* CuZr2Sb3 (P-4m2, tetragonal): r2SCAN atomic volume 25 Å3/atom [experimental value: volume = 22.51 Å³/atom (diffraction)]
* ZnMg4Se5 (P2_1, monoclinic): r2SCAN+rVV10 atomic volume 25 Å3/atom
* NbSc3O (Pm-3m, cubic): r2SCAN atomic volume 17 Å3/atom
* Bi3SrO6 (R-3, rhombohedral): r2SCAN+rVV10 atomic volume 16 Å3/atom